Simulation summary

Calculations on RhPtScMg (space group #216) with DFT (r2SCAN) (remark: without LO-TO splitting) yield a top zone-centre optical mode of 301 1/cm. Calculations on ordered Ge0.25Si0.75 (space group #122) with GFN1-xTB (tight binding) (remark: without LO-TO splitting) yield a top zone-centre optical mode of 437 1/cm. Experimentally, Ge0.25Si0.75 (diamond-type random alloy, Fd-3m) has a highest zone-centre phonon of 502 cm⁻¹ (film, 300 K, Raman scattering). With DFT (r2SCAN), we obtain for V2MgO6 (space group #12) (under biaxial strain of -2.4% in the (010) plane, other dimensions fixed) (remark: without LO-TO splitting) a top zone-centre optical mode of 1020 1/cm. In experiments on unstrained V2MgO6 (C2/m), the highest zone-centre phonon is 925 cm⁻¹ (powder, Raman). With DFT (r2SCAN), we obtain for ZrO2 (space group #12) (remark: without LO-TO splitting) a top zone-centre optical mode of 814 1/cm. Measurements on ZrO2 (monoclinic, P21/c) find a highest zone-centre phonon of 757 cm⁻¹ (highest Raman-active mode, Raman spectroscopy). With DFT (r2SCAN), we obtain for SnO2 (space group #62) (remark: without LO-TO splitting) a top zone-centre optical mode of 760 1/cm. Experiment gives SnO2 (rutile, P42/mnm) a highest zone-centre phonon of 782 cm⁻¹ (single crystal, B2g). Calculations on Ti2Rh2Co3Ni (space group Fmmm) (+2.4% uniaxial strain along [001]) with PET-MAD-S 1.6 (machine-learned potential) (remark: without LO-TO splitting) yield a top zone-centre optical mode of 288 1/cm. With DFT (r2SCAN), we obtain for HgK2SiSe4 (space group #121) (+2.4% [001] uniaxial strain, lateral dimensions fixed) (remark: without LO-TO splitting) a top zone-centre optical mode of 394 1/cm. Calculations on CsPdCl3 (space group C2/m) with hybrid DFT (HSE06) (remark: without LO-TO splitting) yield a top zone-centre optical mode of 346 1/cm. With DFT (r2SCAN), we obtain for InSnSeS (space group #160) (remark: without LO-TO splitting) a top zone-centre optical mode of 158 1/cm. With DFT (PBEsol), we obtain for In4AuCuSc6 (space group #139) (under biaxial strain of +3% in the (001) plane, other dimensions fixed) (remark: without LO-TO splitting) a top zone-centre optical mode of 222 1/cm. With DFT (r2SCAN), we obtain for Pb5S2Se2Te (space group R3m) (remark: without LO-TO splitting) a top zone-centre optical mode of 221 1/cm. Calculations on Ru2Ta (space group #65) with DFT (PBEsol) (remark: without LO-TO splitting) yield a top zone-centre optical mode of 227 1/cm. With DFT (PBEsol), we obtain for BeMgGe2Sb4 (space group #82) (remark: without LO-TO splitting) a top zone-centre optical mode of 449 1/cm. With DFT (PBEsol), we obtain for Pd2B (space group #58) (under biaxial strain of -3.6% in the (100) plane, other dimensions fixed) (remark: without LO-TO splitting) a top zone-centre optical mode of 668 1/cm. With hybrid DFT (HSE06), we obtain for PdV (space group #51) (remark: without LO-TO splitting) a top zone-centre optical mode of 234 1/cm. Calculations on TlBaS6I (space group #187) with SevenNet-0 (machine-learned potential) (remark: without LO-TO splitting) yield a top zone-centre optical mode of 623 1/cm. Calculations on HgNi4Sb (space group #12) with hybrid DFT (HSE06) (remark: without LO-TO splitting) yield a top zone-centre optical mode of 232 1/cm. With DFT (PBEsol), we obtain for ZrAgKF6 (space group #149) (at a pressure of 10 GPa) (remark: without LO-TO splitting) a top zone-centre optical mode of 602 1/cm. With MACE-MPA-0 (machine-learned potential), we obtain for AlGa2InO6 (space group #148) (remark: without LO-TO splitting) a top zone-centre optical mode of 659 1/cm. Calculations on Al3In4Sb6As (space group #160) with DFT (PBEsol) (remark: without LO-TO splitting) yield a top zone-centre optical mode of 315 1/cm. Calculations on K2CdBr2Cl2 (space group C2/m) (-2.25% biaxial strain in the (001) plane, other dimensions held) with DFT (r2SCAN) (remark: without LO-TO splitting) yield a top zone-centre optical mode of 240 1/cm. Calculations on MoZr3 (space group #71) with PET-MAD-S 1.6 (machine-learned potential) (remark: without LO-TO splitting) yield a top zone-centre optical mode of 184 1/cm. With SevenNet-l3i5+D3(BJ) (machine-learned potential), we obtain for LiH2N (space group #113) (remark: without LO-TO splitting) a top zone-centre optical mode of 3369 1/cm. When LiH2N (I-4) is measured, the highest zone-centre phonon is 3332 cm⁻¹ (asymmetric N-H stretch). With DFT (PBEsol), we obtain for Al7Ag (space group #225) (remark: without LO-TO splitting) a top zone-centre optical mode of 330 1/cm. With DFT (PBEsol), we obtain for MoNb4 (space group #87) (remark: without LO-TO splitting) a top zone-centre optical mode of 225 1/cm. Calculations on YBaF5 (space group #123) ((001) biaxial strain, ε = -2.25%) with DFT (r2SCAN) (remark: without LO-TO splitting) yield a top zone-centre optical mode of 438 1/cm. Calculations on Ba4P2O (space group #64) ((001) biaxial strain, ε = +1%) with DFT (r2SCAN) (remark: without LO-TO splitting) yield a top zone-centre optical mode of 385 1/cm. With hybrid DFT (HSE06), we obtain for MnNb5 (space group #65) (remark: without LO-TO splitting) a top zone-centre optical mode of 270 1/cm. Calculations on Zn4SeSPo2 (space group #82) (+3% [110] uniaxial strain, lateral dimensions fixed) with DFT (PBEsol) (remark: without LO-TO splitting) yield a top zone-centre optical mode of 270 1/cm. Calculations on Mo2IrNi (space group Pmmm) with DFT (PBEsol) (remark: without LO-TO splitting) yield a top zone-centre optical mode of 254 1/cm. With HSE06+D3(BJ), we obtain for rhombohedral Bi2Se3 (space group #166) (+2.4% [11-20] uniaxial strain, lateral dimensions fixed) (remark: without LO-TO splitting) a top zone-centre optical mode of 186 1/cm. Experimentally, unstrained Bi2Se3 (R-3m) has a highest zone-centre phonon of 173 cm⁻¹ (Raman). Calculations on CaS3 (space group Aea2) (-1.5% biaxial strain in the (001) plane) with GAM (remark: without LO-TO splitting) yield a top zone-centre optical mode of 542 1/cm.